DFT results

## orthorhombic CrNi5 (Cmmm)
PBEsol+SOC results
net moment: 0.28 μB/atom

## hexagonal Sc3Co (P6_3/mmc), using the Sc3Sn cell parameters
DFT-HSE06 results
net moment: 0.05 μB/atom

## trigonal MoVS2Se2 (P3m1), under 2 GPa pressure
r2SCAN+D3(BJ) results
net moment: 0.16 μB/atom

## cubic ScTiMn4 (F-43m)
WC results
net moment: 0.19 μB/atom

## FeB-type MnB (Pnma)
DFT-PBEsol results
net moment: 0.87 μB/atom
experiment: saturation moment per atom 0.9182 μB (powder, magnetometry)

## monoclinic Gd2Si2O7 (gadolinium pyrosilicate) (C2/m), under 20 GPa pressure
PBEsol+U results
net moment: 1.27 μB/atom

## Heusler FeCo2Ge, +2.4% uniaxial deformation along [110]
DFT-HSE06 results
net moment: 1.50 μB/atom
experiment: unstrained FeCo2Ge (full-Heusler, Fm-3m): saturation moment per atom 1.425 μB

## rhombohedral NiPbF6 (R-3)
LDA+U results
net moment: 0.25 μB/atom

## orthorhombic CaCoOS (Cmc2_1)
PBEsol+U results
net moment: 0.00 μB/atom

## monoclinic AlCo3Pt2 (P2/m), using the FeCo3Pt2 cell parameters
AM05 results
net moment: 0.67 μB/atom

## Co2GaGe (Fm-3m)
DFT-PBEsol results
net moment: 0.30 μB/atom

## trigonal TiReSSe3 (P3m1)
DFT-PBEsol results
net moment: 0.13 μB/atom